Computed values

DFT (PBEsol) predicts that Zr₂MnAg in P4/mmm (external pressure of 7.5 GPa) has a theoretical band gap of 0.00 eV. PET-OMat-S (machine-learned potential) gives V₃PdCu in I4mm a lowest optical phonon at the zone centre (negative if imaginary) of 125.0 cm⁻¹. MACE-MPA-0 (machine-learned potential) gives Cd2GeO4 in I-42d a volume of 15.1 Å³ per atom. Experimentally, Cd2GeO4 (Pnma) has a volume of 13.54 Å³/atom (diffraction). DFT (r2SCAN) predicts that PbHgSnS₃ in P3m1 has a volume of 24.0 Å³ per atom. DFT (r2SCAN) gives low cristobalite (SiO₂) (+4.5% [001]/[100] shear strain) an energy relative to the unstrained cell of 6.844 meV/atom and a shear stress of 3.348 GPa. DFT (r2SCAN) gives Zr₄RuSi₄ in C2/m (+1.2% [010]/[001] shear strain) a mean distance to the nearest neighbour of 2.551 Å, a shortest distance from Ru to its first shell of neighbours of 2.379 Å and a longest distance from Ru to its first shell of neighbours of 2.398 Å. DFT (r2SCAN) predicts that Cu2HgSnSTe3 in Cm (+1% uniaxial strain along [010]) has a lattice constant a of 8.602 Å, a lattice constant b of 8.718 Å, a lattice constant c of 7.319 Å, a density of 6.393 g/cm³, a mean distance to the nearest neighbour of 2.481 Å and a shortest distance from Hg to its first shell of neighbours of 2.679 Å. PBEsol+D3(BJ) gives tetragonal CHN in I4mm (at 4 GPa) an electron effective mass of 1.32 electron masses. r²SCAN+SOC predicts that Hf6C in P-31m has a formation energy of -0.30 eV per atom. MEAM (force field) gives Fe5Co2Ni in R3m (+1.2% biaxial strain in the (0001) plane) an energy relative to the unstrained cell of 4.099 meV/atom and a mean in-plane stress, positive in tension of 4.661 GPa. DFT (r2SCAN) predicts that YNi₄B in P6/mmm (external pressure of 5 GPa) has a volume of 11.8 Å³ per atom. PET-OMat-S (machine-learned potential) gives Y2Mn3FeSi4 in P-4m2 (+4.5% shear strain between [001] and [110]) an energy relative to the unstrained cell of 8.342 meV/atom and a shear stress of 3.841 GPa.